Computed values

We ran AM05 on C-type La2O3 and found that its volume is 18.0 Å³/atom. In experiments on it, the volume is 18.62 Å³/atom (diffraction).
When C15 ScAl2 (Fd-3m) is calculated with PBEsol, the volume is 17.8 Å³/atom.
When FeB-type HfSi (Pnma) is calculated with r2SCAN+D4, the volume is 16.8 Å³/atom. As measured, it has a volume of 16.97 Å³/atom (diffraction).
We ran PBE+D3 on CdYb2S4 thiospinel and found that its volume is 24.1 Å³/atom. Experiment gives CdYb2S4 (Fd-3m) a volume of 24.24 Å³/atom (diffraction).
We ran r2SCAN on TmAu2 (I4/mmm) and found that its volume is 20.0 Å³/atom. In experiments on TmAu2 (I4/mmm), the volume is 19.69 Å³/atom (diffraction).
We ran PBE0 on tetragonal Fe2B and found that its volume is 9.4 Å³/atom. In experiments on Fe2B (I4/mcm), the volume is 9.24 Å³/atom (diffraction).
When cubic Co2ZnO4 (Fd-3m) is calculated with HSEsol, the volume is 9.1 Å³/atom.
We ran rVV10 on ZrS3 (P21/m) and found that its volume is 21.4 Å³/atom.
When Ti2Ga (P63/mmc) is calculated with optB86b-vdW, the volume is 15.8 Å³/atom. In experiments on Ti2Ga (P63/mmc), the volume is 16.15 Å³/atom (diffraction).
We ran r2SCANh on cubic UO2 (Fm-3m) and found that its volume is 13.6 Å³/atom. In experiments on UO2 (Fm-3m), the volume is 13.63 Å³/atom (diffraction).
We ran MS2 on orthorhombic Nb2NiO6 (Pbcn) and found that its volume is 11.1 Å³/atom. In the lab, it shows a volume of 11.09 Å³/atom (diffraction).
When monoclinic Ba2B6O13H4 (P2_1) is calculated with vdW-DF2, the volume is 10.5 Å³/atom. When it is measured, the volume is 9.86 Å³/atom (296 K, diffraction).
We ran r2SCAN+D4 on blue vitriol (CuSO4·5H2O) and found that its volume is 8.3 Å³/atom. Experimentally, CuSO4·5H2O (P-1) has a volume of 8.72 Å³/atom (diffraction).
When orthorhombic FeYO3 (Pnma) is calculated with vdW-DF3-opt2, the volume is 11.2 Å³/atom. In experiments on it, the volume is 11.19 Å³/atom (diffraction).
We ran PET-MAD (a learned potential that was trained on r2SCAN), at its own relaxed structure and not DFT's on orthorhombic SiS2 (Ibam) and found that its volume is 26.6 Å³/atom. In the lab, SiS2 (Ibam) shows a volume of 24.65 Å³/atom (diffraction).
When delta-Er2S3 is calculated with HSE06+D3, the volume is 22.1 Å³/atom. As measured, Er2S3 (P21/m) has a volume of 22.95 Å³/atom (diffraction).
When orthorhombic W2BiEuO9 (Pnma) is calculated with PBEsol, the volume is 13.9 Å³/atom. As measured, it has a volume of 13.99 Å³/atom (293 K, diffraction).
When tetragonal AgHf (P4/nmm) is calculated with vdW-DF2, the volume is 21.2 Å³/atom.
We ran revPBE+D3 on B1 LiBr and found that its volume is 19.0 Å³/atom. As measured, it has a volume of 20.81 Å³/atom (diffraction).
We ran SCAN on orthorhombic HgTlCl3 (Pnma) and found that its volume is 28.2 Å³/atom.
We ran rVV10 on monoclinic Li6Rb5B11O22 (C2) and found that its volume is 12.5 Å³/atom. In experiments on Li6Rb5B11O22 (C2), the volume is 12.34 Å³/atom (153 K, diffraction).
When orthorhombic Sr2V3O18Se5 (Pnma) is calculated with r2SCAN+U, the volume is 14.6 Å³/atom. Experiment gives it a volume of 14.57 Å³/atom (293 K, diffraction).
When monoclinic Ga2S3 is calculated with HSE06+D3, the volume is 20.8 Å³/atom. Measurements on it find a volume of 21.34 Å³/atom (294 K, diffraction).
When monoclinic TaYSr2O6 (P2_1/c) is calculated with r2SCAN+D4, the volume is 14.0 Å³/atom. Experimentally, it has a volume of 14.04 Å³/atom (293 K, diffraction).
When antifluorite Rb2O (Fm-3m) is calculated with PBE, the volume is 27.0 Å³/atom. In experiments on Rb2O (Fm-3m), the volume is 25.52 Å³/atom (diffraction).
We ran r2SCAN on defect chalcopyrite Ga2HgSe4 and found that its volume is 26.1 Å³/atom.
When LaNiO2 (P4/mmm) is calculated with B3LYP, the volume is 13.6 Å³/atom.
When monoclinic Re4Si7 (Cm) is calculated with HSEsol, the volume is 13.4 Å³/atom.
When V2CAs MAX phase is calculated with OFR2, the volume is 11.7 Å³/atom.
When double perovskite NbInSr2O6 (P2_1/c) is calculated with r2SCAN, the volume is 13.4 Å³/atom. In the lab, NbInSr2O6 (P21/c) shows a volume of 13.35 Å³/atom (diffraction).
When monoclinic MnB4 (P2_1/c) is calculated with BLYP, the volume is 7.5 Å³/atom. Measurements on MnB4 (C2/m) find a volume of 7.33 Å³/atom (diffraction).
We ran vdW-DF2 on CdCl2-type FeCl2 and found that its volume is 22.9 Å³/atom. In experiments on it, the volume is 21.91 Å³/atom (diffraction).